Computed values

## ScAgSTe in Pmm2
GW (G0W0@PBE) results
calculated direct band gap: 1.113 eV

## monoclinic PtPdSe<sub>2</sub>S<sub>2</sub> in P2<sub>1</sub>, no. 4, +3% [100] uniaxial strain, lateral dimensions fixed
r2SCAN meta-GGA results
calculated direct band gap: 0.896 eV

## trigonal magnesium cadmium sulfide (MgCdS<sub>2</sub>) in P3m1, no. 156, -3% [11-20] uniaxial strain, lateral dimensions fixed
LAK results
calculated direct band gap: 2.931 eV

## SnGe2O6 in C222
PBE0@PBE results
calculated direct band gap: 5.175 eV

## MgSiAs2 in Pna21
r2SCAN+D4 results
calculated direct band gap: 1.972 eV
lab value: MgSiAs2 (I-42d): band gap 1.83 eV

## WSeTe, free-standing 2D crystal
GGA-PBEsol results
calculated direct band gap: 1.239 eV

## orthorhombic SnGeTe<sub>2</sub> in Pmn2<sub>1</sub>, no. 31, -0.75% biaxial strain parallel to (010)
rVV10 results
remark: doubtful: the gap is so narrow that the bands may be crossed or inverted
calculated direct band gap: 0.406 eV

## trigonal Al<sub>2</sub>PAs in P3m1, no. 156, +3.6% biaxial strain parallel to (0001)
GW (G0W0@LDA) results
calculated direct band gap: 1.740 eV

## CuAu-I-type Ga<sub>2</sub>AsSb
HSE06 hybrid DFT results
calculated direct band gap: 0.182 eV
lab value: GaAs0.5Sb0.5 (alloy, F-43m): band gap 0.81 eV

## orthorhombic magnesium zinc oxide (MgZn<sub>2</sub>O<sub>3</sub>) in Imm2, no. 44
DFT-LDA results
calculated direct band gap: 1.360 eV
lab value: MgZn2O3 (alloy, P63mc): band gap 3.99 eV (film, optical transmission)

## InGa3Al2As6 in C2, +1.8% shear strain between [001] and [010]
DFT-LDA results
calculated direct band gap: 0.257 eV

## AuCl, sheet
PBE0@PBE results
calculated direct band gap: 4.040 eV